According to r²SCAN, SrScIO6 (space group P-31c, No. 163) has a cell volume per atom of 14 A^3/atom.

According to HSE, TaNbO5 (space group Pnma, No. 62) has a cell volume per atom of 18 A^3/atom.

At the r²SCAN+rVV10 level, MgZr5N6 (space group C2/m, No. 12) shows a cell volume per atom of 12 A^3/atom.

At the r²SCAN level, LaNi4Zn8 (space group I4/mmm, No. 139) shows a cell volume per atom of 14 A^3/atom.

At the r²SCAN+rVV10 level, AuBr2 (space group P-1, No. 2) shows a cell volume per atom of 28 A^3/atom.

According to r²SCAN+rVV10, Ni2TaAl (space group Fm-3m, No. 225) has a cell volume per atom of 13 A^3/atom.

According to r²SCAN+U, Sr4Cu2O7 (space group C2/m) has a cell volume per atom of 16 A^3/atom.

At the r²SCAN level, Ca2Rh3Al (space group R-3m, No. 166) shows a cell volume per atom of 18 A^3/atom.

At the r²SCAN level, KNi2In9 (space group P6/mmm) shows a cell volume per atom of 24 A^3/atom. When it is measured, the volume is 23.64 Å³/atom (293 K, diffraction).

At the r²SCAN+U level, Ba2TiSi2O8 (space group P4bm) shows a cell volume per atom of 15 A^3/atom. Experiment gives it a volume of 14.54 Å³/atom (diffraction).

At the HSE level, La2PbO (space group R-3m, No. 166) shows a cell volume per atom of 25 A^3/atom.

At the r²SCAN+rVV10 level, indium(II) selenide (space group Pnnm, No. 58) shows a cell volume per atom of 26 A^3/atom.

According to GGA-PBEsol, ZrTi2Sb (space group Cmcm) has a cell volume per atom of 19 A^3/atom.

At the HSE level, tricalcium dinitride (space group R-3c, No. 167) shows a cell volume per atom of 18 A^3/atom.

At the r²SCAN+rVV10 level, Cs2Hg3I8 (space group Cm) shows a cell volume per atom of 45 A^3/atom. In the lab, it shows a volume of 45.23 Å³/atom (294 K, diffraction).

According to r²SCAN, NaSc3Se4 (space group R-3m, No. 166) has a cell volume per atom of 22 A^3/atom.

According to r²SCAN, BaSr2MgSi2O8 (space group P-3m1, No. 164) has a cell volume per atom of 13 A^3/atom.

According to r²SCAN, Ag3O (space group P-31m, No. 162) has a cell volume per atom of 15 A^3/atom. Experimentally, it has a volume of 15.16 Å³/atom (diffraction).

According to HSE, BiMoO4 (space group Cmcm, No. 63) has a cell volume per atom of 13 A^3/atom.

According to r²SCAN+rVV10, Ba2ZrS4 (space group P42/ncm, No. 138) has a cell volume per atom of 28 A^3/atom.

According to r²SCAN, Mg3MnNi2 (space group Fd-3m, No. 227) has a cell volume per atom of 16 A^3/atom.

According to HSE, La4Ti3O12 (space group R-3, No. 148) has a cell volume per atom of 12 A^3/atom. As measured, it has a volume of 12.33 Å³/atom (diffraction).

At the r²SCAN level, Ca3Pd2Ga2 (space group Pbcm, No. 57) shows a cell volume per atom of 23 A^3/atom.

According to r²SCAN, LaRh5Si2 (space group Immm) has a cell volume per atom of 16 A^3/atom.